Calculated properties

1. MnPd₂ (space group #62): DFT (PBEsol) volume 14.2 Å³ per atom
2. BaCaSeTe (space group #8): DFT (PBEsol) volume 33.2 Å³ per atom
3. AgI₃Pb (space group #63): LAK volume 39.4 Å³ per atom
4. IrRh₄ (space group #87): SevenNet-0 (machine-learned potential) volume 14.3 Å³ per atom
5. AuH₆LiRb₂ (space group #139), +1% uniaxial strain parallel to [100]: DFT (PBEsol) volume 15.4 Å³ per atom
6. Mn₅WZr₄ (space group #123): DFT (PBEsol) volume 15.0 Å³ per atom
7. S₇Sn₄Te (space group #156), (0001)-plane biaxial strain: +1.5%: r²SCAN+D3(BJ) volume 24.9 Å³ per atom
8. VRhTe (space group F-43m): DFT (r2SCAN) volume 19.4 Å³ per atom
9. GeO (space group #87): rev-vdW-DF2 volume 17.4 Å³ per atom
10. Cd3HgSeS3 (space group P1): hybrid DFT (HSE06) volume 26.5 Å³ per atom
11. CdO₂Sn (space group #31): SevenNet-0 (machine-learned potential) volume 16.2 Å³ per atom
12. CuF₆GeRb (space group #149): PBE0 volume 17.4 Å³ per atom
13. CoCuS₂Y₄ (space group #38), (001)-plane biaxial strain: -1.5%: DFT (PBEsol) volume 19.9 Å³ per atom
14. rock-salt HgSe, pressure: 3 GPa: optB88-vdW volume 23.3 Å³ per atom; vs measured: HgSe (F-43m) at ambient pressure: volume = 28.07 Å³/atom (diffraction)
15. C5H10N2O7P2 (space group P-1), at 2 GPa: r²SCAN+D4 volume 8.3 Å³ per atom; vs measured: C5H10N2O7P2 (P-1) at ambient pressure: volume = 9.14 Å³/atom (298 K, diffraction)
16. PtSTe (space group F-43m): AM05 volume 24.9 Å³ per atom